- Ca2Zn5O7 [#160]: DFT (PBEsol) (remark: doubtful) mean electronic relative permittivity 4.699, long-wavelength refractive index (mean over directions) 2.168
- Pt2NiAl [#123]: hybrid DFT (HSE06) volume 13.4 Å³ per atom
- Ba [Im-3m]: DFT (r2SCAN) lattice constant a 5.069 Å, density 3.501 g/cm³, mean distance to the nearest neighbour 4.390 Å, shortest distance from Ba to its first shell of neighbours 4.390 Å, longest distance from Ba to its first shell of neighbours 4.390 Å [observed: a = 5.019 Å (bcc, 293 K), density = 3.594 g/cm³ (at STP)]
- ZrTiSnS6 [#156], -2% uniaxial strain parallel to [11-20]: TPSSh calculated smallest direct gap 1.118 eV
- magnesium gallate [#160]: DFT (PBEsol) formation energy -2.19 eV per atom
- Pb7Sn3 [#12]: SevenNet-0 (machine-learned potential) volume 30.8 Å³ per atom
- AlGaP2Te6Se2 [#1]: hybrid DFT (HSE06) density 4.610 g/cm³, mean distance to the nearest neighbour 2.380 Å, lattice constant a 6.587 Å, lattice constant b 6.740 Å, lattice constant c 8.854 Å, mean distance from Al to its 4 nearest neighbours 2.582 Å
- VRh [#51], at the lattice parameters of CrRh: WC density of states within about 0.2 eV of the Fermi level 1.254 states/eV per atom, mean Fermi velocity 3.067 10⁵ m/s
- GaNbO4 [P21212]: DFT (PBEsol) volume 10.7 Å³ per atom [observed: GaNbO4 (C2): volume = 12.59 Å³/atom (diffraction)]
- Mg6SnO8 [#225]: PBEsol+D3(BJ) bulk modulus 142 GPa
- SnSi2Ge3 [#8], (001)-plane biaxial strain: +2%, cell clamped out of plane: GFN1-xTB (tight binding) lowest optical phonon at the zone centre (negative if imaginary) 58.37 cm⁻¹
- FeB2O4 [#15]: DFT (r2SCAN) (remark: not the ground state) volume 7.9 Å³ per atom
- VAuGa [#189]: MACE-MPA-0 (machine-learned potential) (remark: not the ground state; doubtful: it relaxed to a cell whose proportions differ from the given one's by over 8%; without LO-TO splitting) highest zone-center phonon frequency 179 cm⁻¹
- Ba2LaZrO6 [#12], pressure: 4 GPa: DFT (r2SCAN) density of states within about 0.2 eV of the Fermi level 0.929 states/eV per atom
- TiTaWPt [#216]: hybrid DFT (HSE06) formation energy -0.42 eV per atom
- Cs2ZnH4 [#139]: hybrid DFT (HSE06) calculated smallest direct gap 2.822 eV